First-principles data

formula & symmetry & system & method & remark & result & experimental value \\
\hline
GeSi$_2$ & P3m1 & neutral Ge monovacancy (V$_{\mathrm{Ge}}$) (next to 4 Ge), 48-atom host supercell, Ge-rich regime & r²SCAN & doubtful: it includes the strain energy of another functional's geometry & defect formation energy 2.73 eV & - \\
Ge$_4$SSe$_3$ & Pm & neutral Ge monovacancy (V$_{\mathrm{Ge}}$) (site 4 of 4), 32-atom host supercell & DFT-LDA & - & theoretical largest energy gap near the Fermi level 0.870 eV; theoretical occupied-unoccupied gap 0.000 eV & GeS0.25Se0.75 (alloy, Pnma): band gap = 1.27 eV (nanostructure, diffuse reflectance) \\
wurtzite MgTe & - & (10$\bar{1}$0) slab, 12.0 Å thick layer & PET-OMAD-S (machine-learned potential) & - & surface energy 0.31 J/m^2 & - \\
CuZnSe$_2$ & R3m & - & GGA-PBEsol & - & cell parameter a 3.892 angstrom; c lattice constant 19.24 angstrom; mass density 5.661 g/cc; average nearest-neighbor distance ⟨d$_{NN}$⟩ 2.380 angstrom; shortest interatomic contact 2.362 angstrom & - \\
MgCu$_2$TiO$_4$ & C2/m & (010) slab, 4.6 Å thick layer & GGA-PBE & - & theoretical min. direct gap 0.254 eV & - \\
SnGe$_4$CSi$_{14}$ & P1 & - & MACE-MPA-0 (machine-learned potential) & - & K$_0$ 69 GPa & - \\
Pb$_4$Hf$_2$ZrSnO$_{12}$ & Amm2 & - & PBEsol0 & doubtful: it includes the strain energy of another functional's geometry & excess enthalpy over a mechanical mixture of Pmm2 Pb$_2$HfZrO$_6$ and Pmm2 Pb$_2$HfSnO$_6$ -5.392 meV atom⁻¹ & - \\
InGa$_4$AlN$_6$ & Cm & neutral Ga monovacancy (V$_{\mathrm{Ga}}$) (site 4 of 4), 36-atom host supercell & DFT-LDA & - & average outward movement of the atoms coordinating the defect site 0.194 angstrom; greatest distance moved by any host atom 0.273 angstrom & - \\
CuSiO$_3$ & Pmma & free-standing 2D crystal, thickness 1 layer & DFT-LDA & not the ground state & theoretical E$_g$ 0.79 eV & bulk CuSiO3 (dehydrated dioptase, R-3): band gap = 3.52 eV (powder, 300 K, UV-VIS reflectance) \\
α-cristobalite SiO2 & P41212 & neutral Cu interstitial, 24-atom cell, O-rich & MACE-MPA-0 (machine-learned potential) & - & defect formation energy 3.06 eV & - \\
LaNi2As2 & I4/mmm & - & GGA-PBEsol & - & near-Fermi-level density of states (DOS, window half-width ≈ 0.2 eV) 0.414 states/eV per atom & - \\
Sc$_3$Al & P6$_3$/mmc & (0001) slab, 5.0 Å thick layer & r²SCAN & - & near-Fermi-level density of states (DOS, window half-width ≈ 0.2 eV) 1.439 states/eV per atom & - \\